Calculations on Sr$_{8}$Fe$_{3}$N$_{8}$ in C2/m, monoclinic with r2SCAN yield a calculated density of 4.56 g cm⁻³, an energy relative to competing phases of 13 meV/atom, a cohesive energy of 4.29 eV per atom and a DOS(E$_{F}$) of 0.19 per eV per atom.
Calculations on a Cl interstitial (Cl$_{\mathrm{i}}$) in Ba$_{5}$Ga$_{6}$O$_{14}$ in Cmc2$_{1}$, orthorhombic with r2SCAN yield a binding energy E$_{b}$ of one inserted Cl atom of -1.03 eV, a ΔV on adding one Cl atom of 20.4 Å3 and a change in the cell's net magnetic moment due to a single chlorine interstitial of 1 Bohr magnetons.
With r2SCAN, we obtain for interstitial F in HfNbC in Pmn21 a binding energy E$_{b}$ of one inserted F atom of 2.82 eV, a ΔV on adding one F atom of 2.4 Å3 and a change in the cell's net magnetic moment due to a single fluorine interstitial of 0.00 Bohr magnetons.
With r²SCAN+rVV10, we obtain for the (11-2) surface of KAg2Te2 in P21/m a workfunction of 4.62 eV.
Calculations on LiAlTe2 in I-42d with an optimally tuned hybrid (PBE-based, with a spin-orbit correction) yield a min. direct gap minus E$_{g}$ (optimally tuned hybrid DFT) of 0.00 eV.
Calculations on rhombohedral Sb in R$\bar{3}$m, rhombohedral with r²SCAN+rVV10 yield a calculated density of 6.59 g cm⁻³, an energy relative to competing phases of 0 meV/atom, a cohesive energy of 2.80 eV per atom and a DOS(E$_{F}$) of 0.07 per eV per atom. In experiments on it, the density is 6.69 g/cm³ (grey) and the cohesive energy is 2.7 eV per atom.
With r2SCAN, we obtain for Nb$_{2}$Co$_{4}$P$_{3}$ in P$\bar{6}$2m, hexagonal a largest local moment of 0.69 Bohr magnetons, a saturation magnetization of 0.27 T, an absolute value of the spin polarization at E$_{F}$ of 96 % and an energy advantage of parallel spin alignment over the best alternative arrangement of 13 meV per magnetic atom.
Calculations on the (100) surface of CaFeO3 in Pnma with r2SCAN yield a surface energy of 1.00 J/m2.
Calculations on beta-MgMoO$_{4}$ with HSE06 yield a computed E$_{g}$ (direct) of 5.43 eV, a computed band gap with SOC of 5.39 eV, a calculated density of 3.79 g cm⁻³ and an energy relative to competing phases of -27 meV/atom. Measurements on MgMoO4 (C2/m) find an optical gap of 4.97 eV (the energy at which the edge's Urbach tails converge, from 100 to 500 K, by optical absorption, on a single crystal).
Calculations on Y$_{6}$Bi$_{17}$TiO$_{36}$ in P1, triclinic with r2SCAN yield a formation energy of -1.95 eV per atom.
Calculations on CsSnTeSe$_{2}$ in P$\bar{1}$, triclinic with HSE06 yield a computed electronic band gap of 1.19 eV.
Calculations on SrZrO$_{3}$ in Pnma, orthorhombic with QSGW with the vertex yield a QP energy gap at the vertex-corrected QSGW level of 6.82 eV and a minimum direct band gap from QSGW with vertex corrections of 6.87 eV.
With r2SCAN, we obtain for the (221) face of Ti$_{2}$TaGe$_{2}$ in P4/mbm, tetragonal a surface energy of 1.99 J/m2.
With r2SCAN, we obtain for the (010) face of La$_{3}$Si in Pnma, orthorhombic a surface energy of 0.84 J/m2.
With TASK, we obtain for K$_{2}$UO$_{4}$ in I4/mmm, tetragonal an excess of the minimum direct energy gap over E$_{g}$ (DFT, TASK functional) of 0.05 eV.
Calculations on LiTi$_{2}$Ir$_{3}$ in P4/mmm, tetragonal with r2SCAN yield a formation energy of -0.83 eV per atom.